Formula  Symmetry  System  Method  Volume [Å³/atom]  experimental value
Zn2Ag2Cd4SrBa  Amm2  -  MACE-MPA-0 (machine-learned potential)  25.7  -
Al4GaInPd4  C2/m  -  r2SCAN+rVV10  16.6  -
CdScNaF6  P3  -  SevenNet-l3i5 (machine-learned potential)  11.6  -
Ir4Ga3Ge  P4/mmm  -  GGA-PBEsol  13.9  -
PdFe3P  Pm-3m  -  rVV10  14.9  -
RhRu5  P-62m  -  HSE  13.2  -
nickel carbodiimide (NiCN2)  R-3m  -  GGA-PBEsol  9.3  NiCN2 (P63/mmc): volume = 9.98 Å³/atom (293 K, diffraction)
GaSn3C3N  Pm  -  PET-OMat-S (machine-learned potential)  15.3  -
Al2TiInSb4  I-4  -  r²SCAN  31.5  -
TiHf2S2Se4  P3m1  biaxial ε_∥ = -1.5%, (0001) plane  r2SCAN+D3(BJ)  22.6  -
NaGeSb  P63mc  -  HISS  27.9  -
AgSnGaF6  P312  at 15 GPa  r²SCAN  12.4  -
SnCoMn2  F-43m  biaxial ε_∥ = -1%, (111) plane  HSE  15.0  -
Ag2Ga2GeO6  C2/m  -  HSE  12.7  -
Pb2HfO6  P-31m  -  GGA-PBEsol  13.2  -
HfYSb  I4/mmm  -  WC  24.3  -
GaMn3Hf2  R-3m  -  mBEEF  14.0  -
Pt2Sc3Mg3  P-62m  -  optB88-vdW  20.4  -
gallium niobate (GaNbO4)  I-4  -  PBEsol+U  25.0  GaNbO4 (C2): volume = 12.59 Å³/atom (diffraction)
Sn4PbSe5  R-3m  -  r²SCAN  27.7  -
hcp aluminum  P63/mmc  -  mBEEF  16.2  Al (Fm-3m): volume = 16.60 Å³/atom (diffraction)
gallium monoxide (GaO)  I4/mmm  -  BEEF-vdW  14.4  -
magnesium orthosilicate (Mg2SiO4)  P-3m1  +3.6% [11-20] uniaxial strain  PET-OMat-S (machine-learned potential)  11.0  unstrained Mg2SiO4 (Pnma): volume = 10.37 Å³/atom (295 K, diffraction)
Ru2Ir  I4/mmm  -  MS2  13.6  -